{"formula": "Li2SO4·H2O", "sg": "P21", "xc": "HSEsol", "calculated lowest direct bandgap [eV]": 7.71}
{"formula": "Ag5SbS4", "sg": "Cmc21", "lab value": "band gap 1.62 eV (stephanite, powder, diffuse reflectance spectroscopy)", "xc": "r2SCAN-L", "calculated lowest direct bandgap [eV]": 0.91}
{"formula": "S3 Zr1", "sg": "P21/m, No. 11", "lab value": "smallest direct gap 2.57 eV (ZrSe3 type, single crystal, E perpendicular to b, optical absorption)", "xc": "revPBE+D3", "calculated lowest direct bandgap [eV]": 1.13}
{"formula": "c-Hf3N4", "lab value": "band gap 1.8 eV (at an unstated temperature, by x-ray absorption and emission)", "xc": "PBE0", "calculated lowest direct bandgap [eV]": 2.65}
{"formula": "Ge1 Te4 Zr1", "sg": "Cmc21, No. 36", "case": "r2SCAN+rVV10 optimized structure", "xc": "CAM-B3LYP", "calculated lowest direct bandgap [eV]": 3.23}
{"formula": "O6 Rb1 Sc1 Se2", "sg": "P63mc, No. 186", "lab value": "optical gap 4.9 eV (298 K, UV-vis diffuse reflectance)", "xc": "DFT-HSE06", "calculated lowest direct bandgap [eV]": 6.02}
{"formula": "ordered Ba0.6Sr0.4TiO3", "sg": "C2/m, No. 12", "case": "at the r2SCAN geometry", "lab value": "Ba0.6Sr0.4TiO3 (alloy, Pm-3m): smallest direct gap 3.55 eV (film, optical transmission)", "xc": "PBE0", "calculated lowest direct bandgap [eV]": 4.13}
{"formula": "Al1 O3 Sm1", "sg": "Pnma, No. 62", "xc": "SCAN", "remark": "4f levels left out", "calculated lowest direct bandgap [eV]": 5.21}
{"formula": "Cd1 S4 Tm2", "sg": "Fd-3m, No. 227", "case": "at the r2SCAN geometry", "lab value": "optical gap 2.4 eV (spinel, approximate, optical absorption)", "xc": "HISS", "remark": "4f levels left out", "calculated lowest direct bandgap [eV]": 2.64}
{"formula": "Cs2 Ge3 S8 Zn1", "sg": "P21/c, No. 14", "case": "r2SCAN+rVV10 optimized structure", "xc": "B3LYP", "remark": "it relaxed far from the starting structure", "calculated lowest direct bandgap [eV]": 3.58}
{"formula": "orthorhombic SrZrO3", "sg": "Pnma, No. 62", "case": "at the r2SCAN geometry", "xc": "G0W0 from PBE", "calculated lowest direct bandgap [eV]": 5.75}
{"formula": "Cs2 Ge3 Mg1 Se8", "sg": "P212121, No. 19", "case": "r2SCAN+rVV10 optimized structure", "lab value": "band gap 2.04 eV (orthorhombic)", "xc": "PBE0", "calculated lowest direct bandgap [eV]": 3.17}
{"formula": "pyrophanite (MnTiO3)", "case": "geometry: r2SCAN+U", "xc": "CAM-B3LYP", "calculated lowest direct bandgap [eV]": 6.73}
{"formula": "tetragonal CsAuBr3 perovskite", "sg": "I4/mmm", "lab value": "band gap 1.6 eV (optical measurement)", "xc": "B3LYP", "calculated lowest direct bandgap [eV]": 2.03}
{"formula": "Cl3 V1", "sg": "R-3, No. 148", "lab value": "Cl3 V1 (R-3): band gap 2.08 eV (film, 1 layer, 4.3 K, scanning tunnelling spectroscopy)", "xc": "r2SCAN-L", "calculated lowest direct bandgap [eV]": 0.35}
{"formula": "Bi3 Cl1 O4", "sg": "C2/c, No. 15", "xc": "HSEsol", "calculated lowest direct bandgap [eV]": 3.58}
{"formula": "antifluorite Rb2O", "sg": "Fm-3m", "xc": "HSEsol", "calculated lowest direct bandgap [eV]": 3.55}
{"formula": "Sm2Ti2O5S2", "sg": "I4/mmm", "lab value": "band gap 2.1 eV", "xc": "r2SCAN0", "remark": "4f levels left out", "calculated lowest direct bandgap [eV]": 2.96}
{"formula": "Cl1 Mo1 Na3 O4", "sg": "P4/nmm, No. 129", "case": "at the r2SCAN geometry", "xc": "G0W0 from PBE", "calculated lowest direct bandgap [eV]": 7.39}
{"formula": "Mn1 P1 S3", "sg": "C2/m, No. 12", "lab value": "band gap 2.94 eV (layered MPS3 structure, 5 K, optical)", "xc": "HSE06+D3", "remark": "D3 may have made this false", "calculated lowest direct bandgap [eV]": 2.95}
{"formula": "Ba3 P4 S16 Tb2", "sg": "Pbcn, No. 60", "case": "at the r2SCAN geometry", "xc": "B3LYP", "remark": "4f levels left out", "calculated lowest direct bandgap [eV]": 3.80}
{"formula": "Ge1 S3 Sn1", "sg": "P21/c, No. 14", "lab value": "band gap 2.23 eV", "xc": "DFT-PBE", "calculated lowest direct bandgap [eV]": 1.72}
{"formula": "B1 Li1 O3 Sr1", "sg": "P21/c, No. 14", "xc": "DFT-HSE06", "calculated lowest direct bandgap [eV]": 6.41}
{"formula": "FeSb2O4", "sg": "P42/mbc", "xc": "B3LYP", "calculated lowest direct bandgap [eV]": 2.51}